Computed values

Q: What does r2SCAN+D3(BJ) give for Li$_{2}$Mg [Cmcm]?
A: The volume per atom is 19.9 Å^3/atom.

Q: What does MACE-MPA-0 (machine-learned potential) give for Sr2FeO3Cl [P4/nmm] (remark: not the ground state)?
A: The volume per atom is 16.5 Å^3/atom.
Experimentally, Sr2FeO3Cl (P4/nmm) has a volume of 15.72 Å³/atom (diffraction).

Q: What does GGA-PBEsol give for CoNiCu [Imm2]?
A: The volume per atom is 10.7 Å^3/atom.

Q: What does GGA-PBEsol give for RuPt [P$\bar{6}$m2]?
A: The volume per atom is 14.2 Å^3/atom.